Simulation summary

According to DFT (PBEsol), AgAu3Pb intermetallic (No. 15) (remark: doubtful) has a near-Fermi-level density of states (DOS, window half-width ≈ 0.2 eV) of 0.315 states/eV per atom.
At the SevenNet-0 (machine-learned potential) level, Ag2AlInO4 (P2/m) shows a volume of 13.4 Å3/atom.
At the r2SCAN+rVV10 level, TiPtSe3Te (No. 8) (at 1.5 GPa) shows a near-Fermi-level density of states (DOS, window half-width ≈ 0.2 eV) of 0.198 states/eV per atom.
According to r2SCAN meta-GGA, Cd3Be5S4Se4 (P3m1) (at 16 GPa) has a directionally averaged hole effective mass (harmonic mean) of 0.411 m_0.
At the r2SCAN meta-GGA level, Cd2Sn4Se5Te (No. 156) shows a near-Fermi-level density of states (DOS, window half-width ≈ 0.4 eV) of 0.072 states/eV per atom.
According to HSE06+D3(BJ), VSn3Se8 (P-3m1) has a magnetic moment of 0.08 μB/atom.
According to SevenNet-l3i5 (machine-learned potential), Ni2AgCu3Al2 intermetallic (No. 160) (remark: without LO-TO splitting) has a highest Γ-point phonon frequency of 313 1/cm.
According to r2SCAN meta-GGA, barium orthosilicate (No. 11) ((100)-plane biaxial strain: -3.6%) has a volume of 17.1 Å3/atom. Experimentally, unstrained Ba2SiO4 (Pnma) has a volume of 15.84 Å³/atom (diffraction).
At the PET-OMAD-S (machine-learned potential) level, IrPt2Al4 intermetallic (No. 12) shows a volume of 15.4 Å3/atom.
According to B3LYP, Mg2SnCdS4 (magnesium tin cadmium sulfide) (No. 12) (lattice parameters set to Mg2SnCdSe4 values) has a theoretical VBM–CBM gap of 1.96 eV.
According to HSE06 hybrid DFT, InAl2As3 (indium aluminum arsenide) (No. 8) (Imm2 configuration) has a calculated density of 4.443 g cm⁻³ and an average distance from each atom to its closest neighbor of 2.480 angstrom.
At the PET-OMat-S (machine-learned potential) level, SnZn3Se4 (tin zinc selenide) (No. 139) shows a min. optical phonon freq. at Γ (imag. as negative) of -70.68 1/cm.
At the r2SCAN meta-GGA level, Cu5InF8 (copper indium fluoride) (No. 166) (remark: doubtful) shows a cell parameter along the c axis of 17.72 angstrom.
At the DFT-LDA level, Ni5Al6 intermetallic (No. 71) ((001)-plane biaxial strain: +2%) shows a theoretical VBM–CBM gap of 0.00 eV.
According to TASK, Ge6HfSe8 (R-3) has an average electron effective mass of 0.46 m_0.
According to DFT (PBEsol), Cd3SnS3Te (No. 38) has a R(589 nm) of 35.33 %, a refractive index at a wavelength of 589 nm of 3.319, an absorption index k at 589 nm of 1.368, a refractive index at a wavelength of 193 nm of 1.179 and an absorption index k at 193 nm of 1.857.
According to r2SCAN+D3(BJ), KHg4Bi3 intermetallic (No. 123) has a volume of 31.6 Å3/atom.
At the HSE06 hybrid DFT level, BeAg2SnSe4 (beryllium silver tin selenide) (No. 82) shows a theoretical direct band gap of 1.423 eV.
According to SevenNet-0 (machine-learned potential), LiFeN (lithium iron nitride) (No. 31) has a min. optical phonon freq. at Γ (imag. as negative) of 104.4 1/cm.
At the PBEsol+DMFT level, V3Se (I-42m) shows a largest local d moment surviving at long times in the paramagnet of 0.340 μB, a largest instantaneous d-shell magnetic moment of 1.956 μB and a mass enhancement factor of 1.407.
At the revTPSS level, Pd3Ag2Bi intermetallic (No. 65) shows a near-Fermi-level density of states (DOS, window half-width ≈ 0.2 eV) of 0.390 states/eV per atom.
At the rSCAN level, α-SnO (P4/nmm) (remark: doubtful: the gap is so narrow that the bands may be crossed or inverted) shows a theoretical VBM–CBM gap of 0.09 eV. When it is measured, the band gap is 0.7 eV.
At the WC level, Li2TiN2 (lithium titanium nitride) (No. 164) shows a theoretical direct band gap of 1.481 eV.
According to HSE06 hybrid DFT, Ni2AuSn intermetallic (No. 38) (remark: doubtful: it includes the strain energy of another functional's geometry) has a ΔHf of -0.04 eV per atom.